rock salt hafnium(III) nitride [Fm3̄m] by MS2 => unit cell dimension a 4.505 angstrom; vs measured: a = 4.5 Å (NaCl type)
perovskite lanthanum indium oxide by MS2 => volume per atom 14.0 A^3/atom; vs measured: volume = 13.97 Å³/atom (295 K, diffraction)
rock salt baria by BLYP => volume per atom 22.5 A^3/atom
wurtzite magnesium telluride by SCAN => calculated band-gap energy 3.06 eV; vs measured: band gap = 3.49 eV (β, wurtzite, direct)
CdO [Fm-3m] by AM05 => unit cell dimension a 4.695 angstrom; vs measured: a = 4.695 Å (298 K)
WNa₃O₄Cl [P4/nmm] by GGA-PBEsol => volume per atom 16.6 A^3/atom; vs measured: volume = 16.83 Å³/atom (293 K, diffraction)
rock salt columbium carbide [Fm3̄m] by r²SCAN+D3 (remark: without LO-TO splitting) => highest optical phonon frequency at Γ 522 1/cm; vs measured: zone-centre TO phonon = 17 THz, or 567 cm⁻¹ (zone-centre optical mode, TO and LO not distinguished)
scheelite-type lead tungsten oxide [I4₁/a] by BEEF-vdW, with its ensemble's spread => formation energy per atom -1.98 eV/atom; vs measured: formation enthalpy = -1122 kJ/mol (298 K)
wurtzite-stannite CdCu₂SiS₄ by r²SCAN0 => formation energy per atom -0.75 eV/atom
FeK₂Ge₃Se₈ [P2₁] by r²SCAN0 => magnetic moment per atom 0.00 Bohr magnetons per atom
Sn₃ZnCs₂Se₈ [P2₁2₁2₁] by MS2 => volume per atom 34.5 A^3/atom; vs measured: volume = 32.44 Å³/atom (293 K, diffraction)
Cs₂CrO₄ (dicesium chromate) [Pnma] by r²SCANh => volume per atom 21.2 A^3/atom; vs measured: volume = 20.71 Å³/atom (diffraction)
niobium iron antimonide half-Heusler by PBE0 => magnetic moment per atom 0.00 Bohr magnetons per atom
D03 GaFe₃ by DFT-LDA => Fe spin magnetic moment ms 2.29 μ_B; vs measured: ordered moment = 1.7 μB (for Fe)
VMoO₅ (vanadyl molybdate) [P4/n] by r²SCAN => crystal cohesive energy 5.82 eV/atom
half-Heusler HfPdSn [F-43m] by r²SCAN+D4 => volume per atom 20.9 A^3/atom; vs measured: volume = 20.83 Å³/atom (diffraction)